Computed values

Formula & Space group & System & measured & Method & Result \\
\hline
anatase (titanium dioxide) & - & under +3% shear between [100] and [001] & - & GFN1-xTB (tight binding) & strain energy per atom 1.161 meV/atom; stress in shear 1.303 GPa \\
KNbS3 & R3m, #160 & - & - & LDA & polycrystalline shear modulus in the Voigt-Reuss-Hill approximation 21.75 GPa; VRH Young's modulus 58.96 GPa; second-order elastic constant C11 113.5 GPa; second-order elastic constant C12 52.28 GPa; second-order elastic constant C13 47.90 GPa; second-order elastic constant C33 92.24 GPa \\
B2 ScMg & - & - & - & PBE & volume per atom 23 Å^3/atom \\
hcp copper & - & - & - & MACE-MPA-0 (machine-learned potential) & total energy with respect to the I4/mmm structure -30.13 meV/atom \\
Mg2Cd3Te5 & Imm2 & on the lattice of Mg2Zn3Te5 & Cd0.6Mg0.4Te (alloy, F-43m): band gap = 2.35 eV (film, 5 K) & PBE & calculated lowest direct bandgap 1.488 eV \\
LiLa2FeO6 & R-3, #148 & ε_biax = +2.4% in the (0001) plane, all other strains zero & - & r2SCAN & electron effective mass 1.66 m_0 \\
MnFe2Ni3 & P4/mmm & +0.5% biaxial strain in the (001) plane & - & PBEsol & strain along the (001) plane normal -0.406 % \\
HfNbZrTiO8 & I-4, #82 & +1.2% biaxial strain parallel to (001) & - & PBE & strain along the (001) plane normal -0.770 % \\